First-principles data

formula & symmetry & system & functional & remark & result & expt. \\
\hline
RbGaF$_{3}$ & P$\bar{1}$, triclinic & - & HSE06+BSE & - & binding energy of the lowest direct exciton 1.917 eV; energy of the lowest bright exciton 4.589 eV; refractive index at 589 nm with excitons 1.631 & - \\
Nb$_{3}$CrC$_{4}$ & Pm$\bar{3}$m, cubic & -2% biaxial strain in the (001) plane & PBEsol+DMFT & - & largest lasting moment of a d shell in the paramagnet 1.487 μB; largest instantaneous moment of a d shell 2.354 μB; mass enhancement of the quasiparticles 2.444 & - \\
Cs2KLa3Te3Se3 & P1 & - & PBEsol & - & calculated band gap 1.76 eV & - \\
CdHg2Zn2Se5 & I-4m2 & -2% biaxial strain in the (001) plane & PET-OMat-S (machine-learned potential) & - & volume 27.2 Å³/atom & - \\
Ag$_{3}$TlBi$_{2}$O$_{6}$ & C2/m, monoclinic & - & r²SCAN+D4 & - & hole mass (harmonic mean over directions) 1.640 m_e & - \\
Ba$_{2}$P & Fm$\bar{3}$m, cubic & - & r2SCAN & - & elastic constant C44 8.31 GPa; Poisson's ratio (Hill average) 0.319; longitudinal speed of sound in a polycrystal 3.327 km/s; transverse speed of sound in a polycrystal 1.715 km/s; elastic Debye temperature 170.5 K & - \\
MgP4 & P21/c & at 7.5 GPa & M06-HF & - & calculated smallest direct gap 4.984 eV & - \\
Bi4PdRh & P2/m & - & WC & - & calculated band gap 0.00 eV & - \\
Ga3BP3Sb & Amm2 & on the lattice of Al3BP3Sb & HSE06 & - & calculated smallest direct gap 1.504 eV & - \\
VPd & P4/mmm, tetragonal & - & HSE06 & without LO-TO splitting & highest zone-center phonon 250 cm-1 & - \\
CuAu$_{2}$Zn & I$\bar{4}$m2, tetragonal & - & PBEsol & without LO-TO splitting & highest zone-center phonon 168 cm-1 & - \\
Ga5PAsSb3 & R3m & +0.5% uniaxial strain along [11-20] & PBEsol & - & lowest optical phonon at the zone centre (negative if imaginary) 34.58 cm⁻¹ & - \\
cobalt monoboride (CoB) & Pnma, orthorhombic & +1.6% biaxial strain in the (001) plane, other dimensions held & r2SCAN & without LO-TO splitting & highest zone-center phonon 691 cm-1 & - \\
B$_{4}$PAsSb$_{2}$ & R3m, rhombohedral & +1% uniaxial strain along [11-20], other dimensions held & PBEsol & without LO-TO splitting & highest zone-center phonon 754 cm-1 & - \\
InGaSSe & P3m1 & +0.75% biaxial strain in the (0001) plane & r²SCAN+D3(BJ) & - & energy relative to the unstrained cell 0.855 meV/atom; mean in-plane stress, positive in tension 0.763 GPa & - \\
Pt2Cu3 & R-3m & +1.2% biaxial strain in the (0001) plane & MEAM (force field) & - & lowest optical phonon at the zone centre (negative if imaginary) 45.76 cm⁻¹ & - \\
MnZnSi & P4/nmm, tetragonal & - & r2SCAN & not the ground state & formation energy -0.11 eV/atom & - \\
NiAl & P6/mmm & - & r2SCAN & - & volume 13.7 Å³/atom & NiAl (Pm-3m): volume = 11.96 Å³/atom (diffraction) \\
Ta$_{2}$AuGa & Cmm2, orthorhombic & - & PBEsol & - & density of states within about 0.2 eV of the Fermi level 0.502 states/eV per atom; mean Fermi velocity 4.332 10⁵ m/s; Drude plasma energy (mean over directions) 4.457 eV; resistivity times mean free path, ρλ (mean over directions) 14.68 10⁻¹⁶ Ω m² & - \\
ordered FeSi$_{0.75}$Ge$_{0.25}$ & Im$\bar{3}$m, cubic & - & HSE06 & - & highest zone-centre vibration of the computed cell 394.6 cm⁻¹; energy of mixing from FeSi and FeGe in the Pm-3m structure 33.13 meV/atom & - \\
ordered Sn$_{0.375}$Ge$_{0.625}$ & P$\bar{4}$m2, tetragonal & +1.5% biaxial strain in the (110) plane, other dimensions held & rSCAN & - & density of states within about 0.2 eV of the Fermi level 0.038 states/eV per atom & - \\
LaHfPt$_{2}$Ge$_{2}$ & P$\bar{3}$m1, trigonal & - & rev-vdW-DF2 & - & volume 19.9 Å³/atom & - \\
K$_{2}$V$_{2}$Br$_{5}$Cl & Amm2, orthorhombic & - & BLYP+U & not the ground state & calculated band gap 2.68 eV & - \\
rock-salt TiN & Fm-3m & -2.4% biaxial strain in the (111) plane & LAK & - & volume 9.5 Å³/atom & unstrained TiN (Fm-3m): volume = 9.51 Å³/atom (diffraction) \\